crystal; symmetry; case; theory; remark; result; observed
B1 MgTe; -; -; LAK; -; volume 27.1 Å³/atom; MgTe (P63mc): volume = 33.00 Å³/atom (diffraction)
Zr3Pt3GeSi2; Imm2; -; DFT-HSE06; -; computed band-gap energy 1.71 eV; -
Cs2TaSCl5; I4mm; -; N12; doubtful: it includes the strain energy of another functional's geometry; heat of formation -1.57 eV/atom; -
LaCuSb; P63mc; at the lattice parameters of LaPtSb; DFT-r2SCAN; doubtful; electrical resistivity at 300 K 171.8 μΩ-cm; -
IrPt2Pd; P4/mmm; on the lattice of CoPt2Pd; r²SCAN-L; -; computed band-gap energy 0.00 eV; -
BaMg3Se4; P63/mmc; -; DFT-r2SCAN; without LO-TO splitting; highest optical phonon frequency at Γ 307 cm⁻¹; -
MgHgSeTe; R3m; -; DFT-r2SCAN; -; softest optical mode frequency at q = 0 (negative if unstable) 32.33 cm⁻¹; -
SnCdSeTe; Pmn21; -; r²SCAN+rVV10; without LO-TO splitting; highest optical phonon frequency at Γ 131 cm⁻¹; -
K2CdTe2; Ibam; -; r²SCAN+SOC; -; computed E_g (direct) 2.160 eV; -
PdZr2; I4/mcm; -; PET-MAD-S 1.6 (machine-learned potential); -; softest optical mode frequency at q = 0 (negative if unstable) 94.07 cm⁻¹; -
LiBa2AgP2; P-6m2; -; mBJ; -; hole effective mass m_h* harmonically averaged over directions 0.239 m_e; -
VF3; Pm-3m; -; DFT-r2SCAN; -; volume 14.2 Å³/atom; VF3 (R-3c): volume = 12.95 Å³/atom (diffraction)
Ti2Mo; Cmcm; -; DFT-r2SCAN; -; softest optical mode frequency at q = 0 (negative if unstable) 109.6 cm⁻¹; -
Nb5In; P-62m; at the lattice parameters of Zr5In; DFT-HSE06; -; computed band-gap energy 0.00 eV; -
In6P3AsSb2; P3m1; -; DFT-PBEsol; -; "softest optical mode frequency at q = 0 (negative if unstable) 24.12 cm⁻¹; average lattice thermal conductivity at 300 K 8.341 W/m-K; κ_ph(300 K) perpendicular to the c axis 9.657 W/m-K; average κ_L at 300 K (isotopically pure) 8.366 W/m-K"; -
Ti2Ta5W; C2; -; DFT-r2SCAN; -; "polycrystalline longitudinal elastic wave velocity v_l 4.378 km/s; polycrystalline transverse sound velocity 2.112 km/s; Θ_D (elastic) 272.5 K"; -